Computed values

Formula  Space group  System  measured  Theory  Remark  Result
IrLi  No. 187  -  -  vdW-DF-cx  -  theoretical E_g 0.00 eV
TiAl3-type Ga₃Nb  -  (001)-plane biaxial strain: +0.75%  unstrained Ga3Nb (I4/mmm): volume = 15.69 Å³/atom (diffraction)  PBEsol  -  volume 15.6 Å³ per atom
antifluorite diiridium phosphide  -  -  -  PBE  -  density of states within about 0.2 eV of the Fermi energy 0.305 states/eV per atom; average Fermi velocity 9.762 10⁵ m/s; free-carrier plasma energy averaged over all directions 7.583 eV; product of resistivity and electron mean free path, averaged over directions 9.356 10⁻¹⁶ Ω m²
AlB2-type niobium diboride  -  -1% uniaxial deformation along [11-20]  unstrained NbB2 (AlB2 type, P6/mmm): a = 3.086, c = 3.318 Å; unstrained NbB2 (P6/mmm): density = 6.9 g/cm³  PBEsol  -  cell parameter along the c axis 3.301 Å; density ρ 7.005 g/cc; mean distance to the closest neighbouring atom 1.991 Å; shortest Nb–neighbor distance in the first coordination shell 2.423 Å; largest Nb–ligand distance in the first coordination shell 2.434 Å; average Poisson strain 0.238 %
AlCoRhTa  No. 99  -  -  PBEsol  -  lowest q = 0 optical phonon frequency ν_opt (minus sign if imaginary) 131.3 cm^-1; phonon-limited basal-plane resistivity at 300 K 21.15 micro-ohm cm; phonon resistivity ρ_ph parallel to c at T = 300 K 14.36 micro-ohm cm; mean free path l_e of conduction electrons at 300 K 7.501 nm
Al₂YScN₄  No. 160  keeping the ScInAl₂N₄ lattice  -  PBEsol  doubtful: the gap is so narrow that the bands may be crossed or inverted  theoretical E_g 0.11 eV
zinc-blende gallium(III) antimonide  -  (001)-plane biaxial strain: -2.4%  unstrained GaSb (zincblende, F-43m): density = 5.62 g/cm³  PBEsol  -  density ρ 5.730 g/cc; mean distance to the closest neighbouring atom 2.623 Å; shortest Sb–neighbor distance in the first coordination shell 2.623 Å; largest Sb–ligand distance in the first coordination shell 2.623 Å; out-of-plane strain ε_⊥ for the (001) orientation 2.076 %
1T-stannic selenide  -  -  electron mass = 0.4 m_e (single crystal, effective mass, n-type, uncertainty 0.2)  PBE+D3(BJ)  doubtful: the gap is so narrow that the bands may be inverted  average electron effective mass 0.25 m_e
Ag₃RbBr₄  No. 221  -  -  r²SCAN  doubtful: it includes the strain energy of another functional's geometry  mixing energy relative to RbBr and AgBr in the Fm-3m structure 136.4 meV/atom
HfZrGeSi  P4/mmm  -  -  PBEsol  -  density ρ 8.012 g/cc; mean distance to the closest neighbouring atom 2.677 Å; length of lattice vector a 3.787 Å; cell parameter along the c axis 5.353 Å; mean Ge-site bond distance (CN = 6) 2.677 Å
CuPt-ordered GaInP₂  No. 160  -  band gap = 1.85 eV (CuPt-ordered, 298 K, ordered alloy, smallest gap observed)  PBEsol  -  theoretical smallest direct gap 0.658 eV
CaC₂ (calcium dicarbide)  No. 139  at a pressure of 5 GPa  -  HSE06@PBE  -  theoretical E_g 2.10 eV
Zr₂TiN₃  No. 139  -  -  r²SCAN  -  ρ × λ parallel to the c axis 16.53 10⁻¹⁶ Ω m²
zinc aluminate spinel  -  at a pressure of 12 GPa  ZnAl2O4 (Fd-3m) at ambient pressure: highest zone-centre phonon = 758 cm⁻¹ (single crystal, Raman)  PBEsol  without LO-TO splitting  highest Γ-point phonon frequency 808 cm^-1
rock-salt magnesium monoxide  -  at a pressure of 12 GPa  MgO (Fm-3m) at ambient pressure: band gap = 7.8 eV (direct)  HSEsol  -  theoretical smallest direct gap 7.144 eV
rock-salt MgSe  Fm-3m  -  -  r²SCAN  -  directional harmonic mean hole mass ⟨1/m_h*⟩⁻¹ 0.403 m_e